First-principles data

Calculations on C9H4Cl3IO (P-1, #2) (pressure: 3 GPa) with MN15 yield a calculated smallest direct gap of 6.008 eV.
With r2SCAN0, we obtain for ordered Ge0.5Si0.5O2 (I41md, #109) ((001) plane strained biaxially by +3%, remaining dimensions unchanged) a calculated smallest direct gap of 5.894 eV.
Calculations on wolframite-type ScTaO4 (uniaxial [010] strain of +2.4%, laterally clamped) with HSE06 hybrid DFT yield a calculated smallest direct gap of 5.728 eV.
Calculations on Mg2P2O7 (P21/c) with HSE06 hybrid DFT yield a calculated smallest direct gap of 7.678 eV.
With HSE06 hybrid DFT, we obtain for antiperovskite Ca3SnO (Pm-3m, #221) (+1.5% [111] uniaxial strain) a calculated smallest direct gap of 0.463 eV, an energy relative to the unstrained cell of 1.832 meV/atom and a uniaxial stress, positive in tension of 1.865 GPa.
Calculations on CdAl4SbAs3Se (Pm, #6) (+1.5% isotropic strain within the (100) plane) with HSE06 hybrid DFT yield a calculated smallest direct gap of 1.516 eV, a hole mass (harmonic mean over directions) of 0.305 m_e, an energy relative to the unstrained cell of 4.667 meV/atom and a mean in-plane stress, positive in tension of 2.020 GPa.
Calculations on SnC2O4 (C2/c, #15) (-1.5% isotropic strain within the (001) plane) with TM yield a calculated smallest direct gap of 2.516 eV.
With HSE06+D3(BJ), we obtain for C13H6Te12 (P-1, #2) (remark: doubtful) a calculated smallest direct gap of 0.751 eV.
Calculations on Ba2InSnP (P21/m) with r2SCAN meta-GGA (remark: doubtful: the gap is so narrow that the bands may be crossed or inverted) yield a calculated smallest direct gap of 0.317 eV.
With CAM-B3LYP, we obtain for La2SnI2 (R-3m) a calculated smallest direct gap of 3.754 eV.
With HSE06 hybrid DFT, we obtain for CsMg3ZnPAs2 (Pmm2, #25) (-0.5% isotropic strain within the (010) plane) a calculated smallest direct gap of 1.719 eV, a hole mass (harmonic mean over directions) of 0.430 m_e and a median energy of the optical transitions of 4.765 eV.
With HSE06 hybrid DFT, we obtain for LiVOsSn (F-43m, #216) a calculated smallest direct gap of 1.387 eV and a hole mass (harmonic mean over directions) of 0.502 m_e.
With HSE06 hybrid DFT, we obtain for LaTaO4 (I41/a, #88) a calculated smallest direct gap of 6.503 eV.
Calculations on ordered In0.25Ga0.75S (R3m, #160) with r2SCAN+D3(BJ) yield a calculated smallest direct gap of 1.685 eV.
With DFT (PBEsol), we obtain for Ba2AgSbO6 (I4/m) (-1.2% uniaxial strain along [001]) a calculated smallest direct gap of 0.939 eV.
With GW (G0W0 from LDA), we obtain for cubic CsPbCl3 (Pm-3m, #221) (-2% isotropic strain within the (001) plane) a calculated smallest direct gap of 2.817 eV.
Calculations on C14H4S12 (P21, #4) (-2.4% [100] uniaxial strain) with GW (G0W0 from r2SCAN) yield a calculated smallest direct gap of 2.948 eV.
Calculations on C4H8I4Sn (P-421c, #114) (pressure: 6 GPa) with HSE06+D3(BJ) yield a calculated smallest direct gap of 3.842 eV.
Calculations on ordered Mg0.4Cd0.6Se0.6Te0.4 (R3m, #160) ((10-10) plane strained biaxially by -4.5%, remaining dimensions unchanged) with HSE06 hybrid DFT yield a calculated smallest direct gap of 1.222 eV.
Calculations on TlC4O2F2 (P-1) with HSE06 hybrid DFT (remark: doubtful: it relaxed to a cell whose proportions differ from the given one's by over 8%) yield a calculated smallest direct gap of 4.566 eV.
Calculations on Pt5PdS12 (C2/m, #12) with HSE06+D3(BJ) yield a calculated smallest direct gap of 1.391 eV.
With rMGGAC, we obtain for MgGeAs2 (P-4m2) a calculated smallest direct gap of 0.607 eV.
Calculations on ordered Ag2Sn0.5Si0.5STe2 (Cm, #8) (+3.6% [010] uniaxial strain) with DFT (PBEsol) (remark: doubtful: the gap is so narrow that the bands may be crossed or inverted) yield a calculated smallest direct gap of 0.322 eV.
Calculations on monoclinic Cu2GeS3 with r2SCAN meta-GGA yield a calculated smallest direct gap of 0.449 eV. As measured, Cu2GeS3 (Cc) has a band gap of 1.65 eV (powder, 295 K, quantum-efficiency edge).
With PBE0, we obtain for PoBiBr (P3m1, #156) (+2% [11-20] uniaxial strain) a calculated smallest direct gap of 1.661 eV and a median energy of the optical transitions of 4.138 eV.
With DFT-LDA, we obtain for zincblende Si0.5Ge0.5 (+1% [001] uniaxial strain) a calculated smallest direct gap of 1.598 eV.
With HSE06+D3, we obtain for ZnIn2Se4 (R3m) (+3% biaxial strain in the (0001) plane) a calculated smallest direct gap of 0.725 eV, an energy relative to the unstrained cell of 15.15 meV/atom and a mean in-plane stress, positive in tension of 2.999 GPa. Experiment gives unstrained ZnIn2Se4 (alloy, I-42m) a smallest direct gap of 1.82 eV.
With rev-vdW-DF2, we obtain for Ga2P2SnO8 (P-3) a calculated smallest direct gap of 3.797 eV.
With evGW0@r2SCAN, we obtain for Ga2AlN3 (P3m1) (+2% biaxial strain in the (0001) plane, other dimensions held) a calculated smallest direct gap of 3.923 eV. In the lab, Ga2AlN3 (alloy, P63mc) shows a band gap of 4.09 eV (film, photoluminescence peak).
Calculations on Ne (Im-3m, #229) (+2% isotropic strain within the (001) plane) with r2SCAN+D3(BJ) yield a calculated smallest direct gap of 13.21 eV. When unstrained Ne (solid, Fm-3m) is measured, the band gap is 21.4 eV (between occupied and unoccupied single-particle bands).
With PBEsol0, we obtain for ordered Cs0.5K0.5Te0.5Se0.5 (P3m1, #156) (+2.4% [11-20] uniaxial strain) a calculated smallest direct gap of 2.376 eV.
Calculations on SnPtS4 (P-4m2, #115) with HSE06 hybrid DFT yield a calculated smallest direct gap of 2.482 eV.